Calculations on CsRb2BiF6 (R3) (-0.5% biaxial strain in the (0001) plane) with DFT-PBEsol yield a theoretical band gap of 4.89 eV.

With r²SCAN+rVV10, we obtain for GeBi2Te4 (R-3m, No. 166) (uniaxial strain ∥ [1-100]: -1.5%) a lowest optical phonon at the zone centre (negative if imaginary) of 28.48 cm⁻¹.

Calculations on GdScO2 (R-3m, No. 166) with DFT-PBEsol (remark: without LO-TO splitting) yield a highest zone-center phonon of 617 cm⁻¹.

With DFT-HSE06, we obtain for V2MoIr (P4/mmm, No. 123) a volume of 13.7 Å³ per atom.

With SevenNet-0 (machine-learned potential), we obtain for ZnMoN2 (P63/mmc, No. 194) a lowest optical phonon at the zone centre (negative if imaginary) of 88.59 cm⁻¹.

Calculations on MoPt2 (I4/mmm, No. 139) with DFT-PBEsol yield a lowest optical phonon at the zone centre (negative if imaginary) of 85.33 cm⁻¹.

Experiment gives unstrained GeS2 (I-42d) a volume of 22.88 Å³/atom (diffraction). With DFT-HSE06, we obtain for germanium(IV) sulfide (GeS2) (P3121, No. 152) ((0001) biaxial strain, ε = -1.5%) a volume of 23.0 Å³ per atom.

Calculations on AgSn2 (Fm-3m, No. 225) (+1.6% biaxial (111) strain at constant perpendicular cell length) with HSEsol (remark: without LO-TO splitting) yield a highest zone-center phonon of 116 cm⁻¹.

Calculations on K2SnZn2Te4 (C2/m, No. 12) with DFT-PBEsol yield a lowest optical phonon at the zone centre (negative if imaginary) of 39.91 cm⁻¹.

In the lab, BaO2 (I4/mmm) shows a refractive index of 1.85 (at 589 nm, greatest principal value). With HSE06+BSE, we obtain for tetragonal barium dioxide a binding energy of the lowest direct exciton of 1.090 eV and a refractive index at 589 nm with excitons of 1.910.

With DFT-r2SCAN, we obtain for LaLuCu2O2Se2 (P4mm) (-0.8% uniaxial strain along [100]) an energy relative to the unstrained cell of 0.499 meV/atom and a uniaxial stress, positive in tension of -1.176 GPa.

With DFT-PBEsol, we obtain for CaSr2As2 (P-3m1) an elastic constant C13 of 27.17 GPa, an elastic constant C33 of 52.11 GPa, an elastic constant C44 of 28.34 GPa, a Poisson's ratio (Hill average) of 0.315, a longitudinal speed of sound in a polycrystal of 3.910 km/s and a transverse speed of sound in a polycrystal of 2.034 km/s.

With DFT-PBEsol, we obtain for Ir2InGa (P4/mmm) a lowest optical phonon at the zone centre (negative if imaginary) of 66.96 cm⁻¹.

Calculations on BaCa2I6 (P-31m, No. 162) with DFT (LDA) (remark: doubtful: it includes the strain energy of another functional's geometry) yield a formation energy of -1.99 eV per atom.

With DFT-PBEsol, we obtain for CuGa2AsTe2 (I-4m2, No. 119) a formation energy of -0.25 eV per atom.

Calculations on Mg3Au2In (P4/mmm, No. 123) with DFT-PBEsol yield a density of states within about 0.2 eV of the Fermi level of 0.334 states/eV per atom, a Drude plasma energy (mean over directions) of 8.202 eV, a Drude plasma energy (in the basal plane) of 8.461 eV, a Drude plasma energy (along c) of 7.657 eV, a resistivity times mean free path, ρλ (mean over directions) of 9.336 10⁻¹⁶ Ω m² and a resistivity times mean free path, ρλ (in the basal plane) of 8.886 10⁻¹⁶ Ω m².

With DFT-HSE06, we obtain for HfTi3CN2 (Imm2, No. 44) a theoretical band gap of 0.00 eV.

Calculations on WAlO4 (Cmmm, No. 65) (uniaxial strain ∥ [001]: -1.5%) with DFT-PBEsol yield a density of states within about 0.2 eV of the Fermi level of 0.212 states/eV per atom, an energy relative to the unstrained cell of 2.741 meV/atom and a uniaxial stress, positive in tension of -6.000 GPa.

With DFT-r2SCAN, we obtain for MoAg2 (R-3m, No. 166) a density of 10.44 g/cm³, a mean distance to the nearest neighbour of 2.784 Å, a lattice constant a of 2.784 Å, a lattice constant c of 22.15 Å and a mean distance from the Ag site to its 12 nearest neighbours of 2.863 Å.

With PET-OMAD-S (machine-learned potential), we obtain for KNaTeBr2Cl4 (C2) a highest zone-centre vibration of the computed cell of 260.3 cm⁻¹ and an energy of mixing from KNaTeBr6 and KNaTeCl6 in the P312 structure of -1.412 meV/atom.

With r²SCAN+rVV10, we obtain for Sn3Ge2S10 (P-3m1, No. 164) a lowest optical phonon at the zone centre (negative if imaginary) of 15.79 cm⁻¹.

When unstrained CuAlO2 (R-3m) is measured, the volume is 10.04 Å³/atom (diffraction). With PET-OMat-S (machine-learned potential), we obtain for delafossite copper(I) aluminate (R-3m, No. 166) ((10-10) biaxial strain, ε = +1%) a volume of 10.4 Å³ per atom.

Calculations on LaZnAsN (R3m, No. 160) with SOGGA yield a formation energy of -0.72 eV per atom.

With DFT-r2SCAN, we obtain for BaRuF6 (R-3m, No. 166) (remark: without LO-TO splitting) a highest zone-center phonon of 614 cm⁻¹.

With DFT-PBEsol, we obtain for BaSr2AlO (P4/mmm, No. 123) (in the unit cell of BaSr2InO) a resistivity times mean free path, ρλ (along c) of 27.09 10⁻¹⁶ Ω m².

With DFT-r2SCAN, we obtain for lutetium orthoaluminate (LuAlO3) (Imma, No. 74) a volume of 9.9 Å³ per atom.

With SevenNet-0 (machine-learned potential), we obtain for chromium diarsenide (CrAs2) (Pnnm, No. 58) (remark: not the ground state; doubtful: it relaxed to a cell whose proportions differ from the given one's by over 8%) a shear modulus (Hill average) of 40.61 GPa, a Young's modulus (Hill average) of 110.1 GPa, a Poisson's ratio (Hill average) of 0.355, a longitudinal speed of sound in a polycrystal of 5.228 km/s, a transverse speed of sound in a polycrystal of 2.476 km/s and an elastic Debye temperature of 323.4 K.

Calculations on GaAlN2 (P3m1, No. 156) (pressurized to 12 GPa) with GW (G0W0 from PBE) yield a theoretical band gap of 4.79 eV.

Calculations on InAl3PSb3 (R3m) with HSE12s yield a volume of 28.3 Å³ per atom.

With r²SCAN+rVV10, we obtain for TiSnTaS6 (P3m1, No. 156) a volume of 20.6 Å³ per atom.

Calculations on WRuIr2 (Ama2) with DFT-PBEsol (remark: without LO-TO splitting) yield a highest zone-center phonon of 248 cm⁻¹.

With DFT-r2SCAN, we obtain for Cd2Pb2SnS5 (R3m, No. 160) a lowest optical phonon at the zone centre (negative if imaginary) of 33.26 cm⁻¹.